WN [F-43m] | PBEsol+SOC (remark: doubtful: it includes the strain energy of another functional's geometry) | total-energy difference E − E_P63mc 489.4 meV per atom
rhombohedral MgZn$_3$O$_4$ (magnesium zinc oxide) [#160], (10$\bar{1}$0) in-plane biaxial strain of -1.5%, no out-of-plane cell relaxation | PBE | average electron effective mass 0.19 m_0
tetragonal LaNiSi (lanthanum nickel silicide) [#109], -1.5% biaxial strain parallel to (001) | r2SCAN | calculated energy gap 0.00 eV; vs experiment: unstrained LaNiSi (I41md): band gap 0 eV (a metal, no gap)
tetragonal In$_3$PAs$_2$ [#119] | PET-OMAD-S (machine-learned potential) | Hill-averaged shear modulus G$_H$ 26.81 GPa | Young's modulus (Voigt–Reuss–Hill average) 69.34 GPa | elastic constant C$_{11}$ 99.04 GPa | elastic constant C$_{12}$ 24.32 GPa | elastic constant C$_{13}$ 44.49 GPa | elastic constant C$_{33}$ 78.87 GPa
hexagonal BaAs$_2$ (barium arsenide) [#191], fixed BaSi$_2$ cell | PBEsol | density of states within about 0.2 eV of the Fermi energy 0.317 states/eV per atom
tetragonal HfTiN$_2$ (hafnium titanium nitride) [#123] | LDA | volume per atom 10.2 A^3/atom
NiAs-type NiTe [#194], +0.5% biaxial strain parallel to (0001) | MACE-MPA-0 (machine-learned potential) (remark: without LO-TO splitting) | maximum zone-center phonon frequency (no LO-TO splitting) 197 cm^-1
monoclinic HfZrO$_4$ (hafnium zirconium oxide) [#4] | PBEsol (remark: doubtful) | orientationally averaged effective hole mass (harmonic average) 2.671 m_0
orthorhombic AlTaO$_4$ (aluminum tantalum oxide) [#36], [001] axis strained uniaxially by -1.5% | LDA (remark: doubtful) | orientationally averaged effective hole mass (harmonic average) 1.241 m_0
WO3 [Cmcm], +1.6% biaxial strain in the (010) plane | PBE | calculated energy gap 1.18 eV; vs experiment: unstrained WO3 (monoclinic): band gap 2.6 eV (approximate value)
orthorhombic Pb$_2$ZrSnO$_6$ (lead zirconium tin oxide) [#38], +2% biaxial strain parallel to (001) | PBEsol | a 4.210 angstrom | unit-cell parameter b 8.374 angstrom | c-axis length 8.183 angstrom | ρ$_{calc}$ 8.294 g/cm3 | mean distance to the closest neighbouring atom 2.147 angstrom | minimum first-shell coordination distance d$_{min}$ of Sn 1.989 angstrom
B20 NiSi [P213] | r2SCAN | compression modulus 204 GPa; vs experiment: bulk modulus 161 GPa (powder, diamond anvil cell XRD at room temperature)
PbSn [R-3m], started as CuPt type | WC | volume per atom 28.4 A^3/atom
orthorhombic intermetallic ReAl$_6$ [#63], +2.4% strain along the [100] axis, no transverse cell relaxation | PBEsol | density of states within about 0.4 eV of the Fermi energy 0.245 states/eV per atom
trigonal Se [#152] | CHGNet 0.3.0+D3(BJ) (machine-learned potential) | lowest q = 0 optical phonon frequency ν$_{opt}$ (minus sign if imaginary) 32.89 cm^-1
trigonal Cr$_3$NiAs$_4$ (chromium nickel arsenide) [#164] | PBEsol | density of states within about 0.2 eV of the Fermi energy 0.723 states/eV per atom | spin polarisation in the vicinity of the Fermi level 12.85 % | max. atomic spin moment m$_s$ 2.238 μ_B
NaCl-type SrSe, under 2 GPa pressure | r2SCAN | melting temperature 2896 K; vs experiment: SrSe (Fm-3m) at ambient pressure: melting point 1873 K (phase diagram)
tetragonal intermetallic Tc$_2$Al [#139], [001] axis strained uniaxially by -0.75% | r2SCAN | density of states within about 0.2 eV of the Fermi energy 0.535 states/eV per atom | average electron speed at the Fermi level 4.424 10⁵ m/s | strain energy E$_s$ 0.461 meV per atom | uniaxial stress (+ tensile, − compressive) -1.256 GPa
NbP [I41md], -0.8% biaxial strain in the (001) plane | PBE (remark: without LO-TO splitting) | maximum zone-center phonon frequency (no LO-TO splitting) 384 cm^-1; vs experiment: unstrained NbP (non-centrosymmetric body-centred tetragonal (NbAs type), I41md): highest zone-centre phonon 389.2 cm⁻¹ (single crystal, 300 K, polarized micro-Raman)
orthorhombic Hf$_2$ZrTiO$_8$ (hafnium zirconium titanium oxide) [#21], +1.2% biaxial strain parallel to (001) | PBE | volume per atom 13.7 A^3/atom
trigonal InGaP$_2$ (indium gallium phosphide) [#156] | PBEsol | volume per atom 22.7 A^3/atom
gamma-SnF$_2$, [001] axis strained uniaxially by +3% | PET-OMat-S (machine-learned potential) | volume per atom 19.8 A^3/atom; vs experiment: unstrained SnF2 (P212121): volume 18.11 Å³/atom (diffraction)
trigonal NiCl$_2$ (nickel chloride) [#164] | rev-vdW-DF2 | ρ$_{calc}$ 3.709 g/cm3 | mean distance to the closest neighbouring atom 2.384 angstrom | a 3.451 angstrom | c-axis length 5.625 angstrom | shortest interatomic distance involving Ni 2.384 angstrom; vs experiment: NiCl2 (R-3m): density 3.544 g/cm³
hexagonal WZrS$_4$ (tungsten zirconium sulfide) [#187] | PBE+D3(BJ) | Hill-averaged shear modulus G$_H$ 25.54 GPa | Young's modulus (Voigt–Reuss–Hill average) 66.13 GPa | elastic constant C$_{11}$ 167.6 GPa | elastic constant C$_{12}$ 71.99 GPa | elastic constant C$_{13}$ 9.14 GPa | elastic constant C$_{33}$ 59.05 GPa
hexagonal TaNbC$_2$ (tantalum niobium carbide) [#187] | LDA (remark: doubtful: it includes the strain energy of another functional's geometry) | E$_{form}$ -0.44 eV/atom
monoclinic NbPt$_3$S$_4$Se$_4$ [#10] | rVV10 | volume per atom 21.2 A^3/atom
tetragonal CsRbH$_2$ (cesium rubidium hydride) [#123] | r2SCAN | compression modulus 15 GPa
trigonal Ge$_2$Sn$_9$C [#156] | GFN1-xTB (tight binding) | volume per atom 28.1 A^3/atom
tetragonal RuIr$_2$Si$_6$ (ruthenium iridium silicide) [#139] | PET-OMat-S (machine-learned potential) | elastic constant C$_{44}$ 51.28 GPa | Poisson's ratio (Hill) 0.382 | polycrystalline longitudinal elastic wave velocity v$_l$ 5.578 km/s | transverse wave speed c$_T$ in a polycrystalline solid 2.440 km/s | Debye characteristic temperature from elastic data 328.3 K
trigonal intermetallic PtNiAl$_3$ [#156] | revPBE | E$_{form}$ -0.75 eV/atom
tetragonal intermetallic Fe$_2$Ni [#139] | WC | density of states within about 0.2 eV of the Fermi energy 0.768 states/eV per atom | average electron speed at the Fermi level 3.725 10⁵ m/s | spin polarisation in the vicinity of the Fermi level -34.09 % | max. atomic spin moment m$_s$ 2.513 μ_B
hexagonal TiMoN$_2$ (titanium molybdenum nitride) [#187] | PBEsol | E$_{form}$ -1.25 eV/atom